DFT results

triclinic C$_{17}$H$_{22}$O$_{5}$S (P1, #1) / optB86b-vdW / calculated smallest valence-to-conduction band gap at the same k-point 3.111 eV
triclinic C$_{7}$H$_{10}$O$_{5}$ (P1, #1), at 3 gigapascals / revPBE0 / calculated smallest valence-to-conduction band gap at the same k-point 7.430 eV
triclinic InGa$_{3}$Al$_{2}$As$_{2}$Sb$_{4}$ (P1, #1), uniaxial strain ε = +2% along [010] / DFT-HSE06 / calculated smallest valence-to-conduction band gap at the same k-point 0.899 eV / strain energy E$_{s}$ 3.321 meV/atom / σ (uniaxial, tension positive) 1.894 GPa
monoclinic Ta$_{4}$SeS$_{11}$ (Pm, #6), biaxially strained by +1% in the (010) plane / HSE06+D3(BJ) / calculated smallest valence-to-conduction band gap at the same k-point 0.622 eV
La2Zr2O7 (C2/m), +1.5% biaxial strain in the (001) plane / DFT-HSE06 / calculated smallest valence-to-conduction band gap at the same k-point 5.706 eV / strain energy E$_{s}$ 3.736 meV/atom / average in-plane normal stress (+ tensile, − compressive) 2.289 GPa
monoclinic Ag$_{2}$SiSe$_{3}$ (Cc, #9), at 3 gigapascals / DFT-r2SCAN / calculated smallest valence-to-conduction band gap at the same k-point 1.710 eV
monoclinic CsSbH (C2/m, #12) / DFT-HSE06 / calculated smallest valence-to-conduction band gap at the same k-point 1.142 eV / hole conductivity effective mass (directional harmonic mean) 0.462 mₑ
orthorhombic K$_{2}$SiAsP (Ima2, #46) / DFT-HSE06 / calculated smallest valence-to-conduction band gap at the same k-point 2.360 eV
orthorhombic Rb$_{2}$Ag$_{2}$SnSe$_{4}$ (C222, #21) / AK13 / calculated smallest valence-to-conduction band gap at the same k-point 2.031 eV
orthorhombic Li$_{2}$MgI$_{4}$ (Cmmm, #65) / r2SCAN0 / calculated smallest valence-to-conduction band gap at the same k-point 5.572 eV
fcc Ar (Fm-3m), at 2 GPa / B1WC / calculated smallest valence-to-conduction band gap at the same k-point 10.49 eV [measured: Ar (solid, Fm-3m) at ambient pressure: band gap = 14.16 eV]
C8H6Se2 (P21/c), at 3 GPa / HISS / calculated smallest valence-to-conduction band gap at the same k-point 3.366 eV
CsRbSn2O3 (R-3m) / DFT-HSE06 / calculated smallest valence-to-conduction band gap at the same k-point 1.849 eV / median photon energy of the optical transitions 5.976 eV
trigonal Sb$_{2}$SSe$_{2}$ (P$\bar{3}$m1, #164), lattice parameters set to In$_{2}$SSe$_{2}$ values / HSE12 / calculated smallest valence-to-conduction band gap at the same k-point 0.248 eV [measured: Sb2SSe2 (alloy, Pnma): band gap = 1.25 eV (nanostructure, optical absorption)]
trigonal CaTlO$_{6}$I (P312, #149), lattice parameters set to BaTlO$_{6}$I values / DFT-PBEsol / calculated smallest valence-to-conduction band gap at the same k-point 1.345 eV
tetragonal Ba$_{5}$Sb$_{2}$OSe (P4/mmm, #123) / RS-DDH / calculated smallest valence-to-conduction band gap at the same k-point 1.095 eV
Ga4TeS3 (Pm), +2.25% shear strain between [100] and [010] / r2SCAN+D3(BJ) / calculated smallest valence-to-conduction band gap at the same k-point 1.454 eV
Ba3ZnTaNbO9 (P3m1) / GW (G0W0@r2SCAN) / calculated smallest valence-to-conduction band gap at the same k-point 5.024 eV
orthorhombic HfO$_{2}$ (Pbcn, #60), [001] axis strained by +1.5%, remaining dimensions unchanged / DFT-PBEsol / calculated smallest valence-to-conduction band gap at the same k-point 4.716 eV [measured: unstrained HfO2 (phase not stated): smallest direct gap = 5.9 eV]
KAg3CdC6N6 (P312) / WC / calculated smallest valence-to-conduction band gap at the same k-point 2.714 eV
Ba2LaTaO6 (R-3), +0.75% uniaxial strain along [1-100] / GW (G0W0@PBE) / calculated smallest valence-to-conduction band gap at the same k-point 5.091 eV
monoclinic SnGaSiN$_{3}$ (Cc, #9) / DFT-HSE06 / calculated smallest valence-to-conduction band gap at the same k-point 2.917 eV / median photon energy of the optical transitions 6.433 eV
cobaltite (CoAsS) / WC / calculated smallest valence-to-conduction band gap at the same k-point 1.152 eV
cubic Na$_{3}$VTe$_{4}$ (P$\bar{4}$3m, #215) / B1WC / calculated smallest valence-to-conduction band gap at the same k-point 2.208 eV
monoclinic Cu$_{2}$InAlO$_{4}$ (P2/m, #10), biaxially strained by -1% in the (100) plane / PBEsol+U / calculated smallest valence-to-conduction band gap at the same k-point 1.414 eV
KMg2F5 (Immm), on the lattice of KCd2F5 / DFT-HSE06 / calculated smallest valence-to-conduction band gap at the same k-point 7.435 eV
tetragonal In$_{3}$GaSb$_{4}$ (I$\bar{4}$2m, #121), uniaxial strain ε = +2% along [110] / DFT-HSE06 / calculated smallest valence-to-conduction band gap at the same k-point 0.211 eV
K3AlF6 (Fm-3m), +2% biaxial strain in the (001) plane, other dimensions held / evGW@r2SCAN / calculated smallest valence-to-conduction band gap at the same k-point 11.65 eV
monoclinic C$_{12}$H$_{12}$S$_{4}$ (P2$_{1}$/c, #14), at 2 gigapascals / r2SCAN+D3(BJ) / calculated smallest valence-to-conduction band gap at the same k-point 1.337 eV
tetragonal Tl$_{4}$WO$_{5}$ (I4, #79) / AM05 / calculated smallest valence-to-conduction band gap at the same k-point 2.264 eV
triclinic ScPS$_{4}$ (P$\bar{1}$, #2), (001) biaxial strain, ε$_{∥}$ = -2.25%, ε$_{⊥}$ = 0 / MN15 / calculated smallest valence-to-conduction band gap at the same k-point 4.571 eV
LiCN (Pnma), +3.6% shear strain between [001] and [010] / DFT-HSE06 / calculated smallest valence-to-conduction band gap at the same k-point 7.398 eV / strain energy E$_{s}$ 0.247 meV/atom / shear stress 0.130 GPa